How well do first-principles methods describe PaO (Fm-3m)?

### Volume
| source | value | notes |
|---|---|---|
| measured | 15.26 Å³/atom | diffraction |
| measured | 14.91 Å³/atom | diffraction |
| DFT-r2SCAN | 14.89 Å³/atom | calculated |

### Density
| source | value | notes |
|---|---|---|
| measured | 13.439 g/cm³ | fcc |
| DFT-r2SCAN | 13.78 g/cm³ | calculated |